DFT results

Calculations on YMnGa [P4/nmm] with r2SCAN (remark: doubtful: it includes the strain energy of another functional's geometry) yield an energy of formation of -0.42 eV per atom.

Calculations on Ca₂VNi₃O₈ [P2/c] with PBE+U yield a volume of 11.8 Å³ per atom.

Calculations on Ru5Co4Ni [P4/mmm] with PBE (remark: doubtful: it includes the strain energy of another functional's geometry) yield an energy of formation of 0.34 eV per atom.

With MACE-MPA-0 (machine-learned potential), we obtain for yttrium orthoaluminate [R3̄c] an energy relative to the I4/mcm structure of -23.11 meV/atom.

With PBEsol, we obtain for CuFePt₂F₁₂ [P1̄] a largest spin moment on one atom of 3.914 μB.

Calculations on MgGeN2 [P-6m2] with PET-OMat-S (machine-learned potential) (remark: without LO-TO splitting) yield a top optical phonon of 621 cm⁻¹.

Calculations on ordered Sc₀.₈In₀.₂N [I4/mmm] (biaxially strained by -0.75% in the (001) plane) with PBE yield a lattice constant a of 3.194 Å, a lattice constant c of 23.02 Å, a density of 5.157 g/cm³, a mean distance to the nearest neighbour of 2.246 Å, a shortest distance from Sc to its first shell of neighbours of 2.227 Å and a longest distance from Sc to its first shell of neighbours of 2.358 Å.

With PBEsol, we obtain for K₅LiSe₃ [P6̄2m] (remark: doubtful) a hole mass (harmonic mean over directions) of 2.343 m_e.

With LDA, we obtain for ReVS2Se2 [P-6m2] a density of states within about 0.2 eV of the Fermi level of 0.916 states/eV per atom, a largest spin moment on one atom of 0.000 μB and a spin polarisation near the Fermi level of -9.71 %.

Calculations on SnSi₃CGe₃ [Cm] (+3% (001) biaxial strain, out-of-plane dimension fixed) with PBEsol yield an energy relative to the unstrained cell of 21.72 meV/atom and a mean in-plane stress, positive in tension of 5.586 GPa.

When unstrained NiSi (Pnma) is measured, the band gap is 0 eV (metallic, no gap). Calculations on B20 NiSi [P213] (+4.5% uniaxial strain along [110]) with r2SCAN yield a calculated band gap of 0.00 eV.

Calculations on ordered AuBr₀.₅I₀.₅ [Amm2] (lattice fixed to that of Au₂ClI) with PBE+D3(BJ) yield a density of states at the Fermi level of 0.063 states/eV per atom.

Calculations on MgCdSnGeO₆ [R3] with HSE06@PBE yield a calculated band gap of 3.18 eV.

With LDA, we obtain for Zr₂N₂S [P6₃/mmc] (applied [11̄00]–[112̄0] shear of +0.75%) a lowest optical phonon at the zone centre (negative if imaginary) of 75.90 cm⁻¹, a mean electronic relative permittivity of 9.816 and a long-wavelength refractive index (mean over directions) of 3.133.

With PBEsol, we obtain for erbium phosphide [Fm3̄m] a volume of 21.3 Å³ per atom.

In experiments on unstrained TiB2 (P6/mmm), the volume is 8.55 Å³/atom (diffraction). Calculations on AlB2-type titanium diboride (biaxially strained by -1% in the (112̄0) plane) with SevenNet-0 (machine-learned potential) yield a volume of 8.5 Å³ per atom.

Calculations on RuCuAl₂ [P4/mmm] with LDA yield a lowest optical phonon at the zone centre (negative if imaginary) of 145.3 cm⁻¹.

Calculations on tungsten phosphide [P6̄m2] with optB88-vdW yield a density of states within about 0.2 eV of the Fermi level of 0.402 states/eV per atom, a mean Fermi velocity of 6.501 10⁵ m/s, a shear modulus (Hill average) of 133.8 GPa, a Young's modulus (Hill average) of 336.2 GPa, an elastic constant C11 of 352.8 GPa and an elastic constant C12 of 132.3 GPa.

Measurements on SrTiO3 (phase not stated) find an electron mass of 5.1 m_e (7.5e+19 carriers per cm³, 4.2 K, density-of-states, all ellipsoids, n-type hydrogen-reduced, magnetic susceptibility). With PBE, we obtain for STO [P6₃/mmc] (+3.6% (0001) biaxial strain, out-of-plane dimension fixed) a mean electron mass of 0.70 electron masses.

Calculations on ScZnInO₄ [R3m] (biaxially strained by +1.5% in the (112̄0) plane) with r2SCAN yield a mean electron mass of 0.28 electron masses.

With PET-MAD-S 1.6+D3(BJ) (machine-learned potential), we obtain for ferroelectric LiTaO3 [R3c] (+0.75% uniaxial strain along [11-20]) a lowest optical phonon at the zone centre (negative if imaginary) of 144.7 cm⁻¹.

With PBE, we obtain for ordered PdSi₀.₂₅Ge₀.₇₅ [Pm] a density of 8.600 g/cm³, a mean distance to the nearest neighbour of 2.503 Å, a lattice constant a of 5.810 Å, a lattice constant b of 3.536 Å, a lattice constant c of 6.313 Å and a β of the conventional cell of 90.02 °.

When unstrained BaTiO3 (P4mm) is measured, the electron mass is 6.5 m_e. Calculations on cubic BTO [Pm3̄m] (biaxially strained by +2.4% in the (001) plane) with PW91 yield a mean electron mass of 0.65 electron masses.

With LDA, we obtain for CdZnSeTe [Pmm2] a calculated smallest direct gap of 0.450 eV.